Calculations on Sc2Zr2CoNiZn2 (I4mm, tetragonal) (4 GPa) with PET-OMat-S (machine-learned potential) yield a volume of 17 Å³ per atom.

Calculations on NaZnAsO4 (I-4, tetragonal) with GGA-PBEsol yield a volume of 14 Å³ per atom.

With MACE-MPA-0 (machine-learned potential), we obtain for Sc2GeC (P6_3/mmc, hexagonal) a volume of 17 Å³ per atom.

Calculations on Ge5SiN8 (R-3m) with r²SCAN yield a volume of 10 Å³ per atom.

With PET-OMat-S (machine-learned potential), we obtain for InAl3P3Bi (P3m1) a volume of 25 Å³ per atom.

Calculations on MgCdSnS3 (P3m1, trigonal) (biaxial ε∥ = +0.5%, (11-20) plane) with LDA yield a volume of 20 Å³ per atom.

With GGA-PBEsol, we obtain for TiVInC (P-6m2, hexagonal) a volume of 14 Å³ per atom.

With PET-MAD-S 1.6 (machine-learned potential), we obtain for Ta2HfAsP2 (Amm2, orthorhombic) a volume of 17 Å³ per atom.

Calculations on Sn2Se3S (Fmm2, orthorhombic) with HISS yield a volume of 25 Å³ per atom.

Experimentally, BaSnO3 (Pm-3m) has a volume of 13.87 Å³/atom (diffraction). With r²SCAN, we obtain for cubic BaSnO3 (Pm-3m) a volume of 14 Å³ per atom.

Calculations on TiWPtAl5 (Pmm2, orthorhombic) with AM05 yield a volume of 15 Å³ per atom.

With LDA, we obtain for FeMn3B2 (Fmm2) (+1% biaxial strain in the (001) plane) a volume of 8 Å³ per atom.

Experiment gives C5H3ClN2O2 (P1) a volume of 11.50 Å³/atom (100 K, diffraction). Calculations on C5H3ClN2O2 (P1) with HSE06+D3(BJ) yield a volume of 12 Å³ per atom.

Calculations on InGaPAs (R3m, rhombohedral) with GGA-PBEsol yield a volume of 24 Å³ per atom.

With PET-MAD-S 1.6 (machine-learned potential), we obtain for ZrTiAs (I4/mmm, tetragonal) a volume of 18 Å³ per atom.

With GGA-PBEsol, we obtain for Nb4C3 (I4/mmm, tetragonal) a volume of 12 Å³ per atom.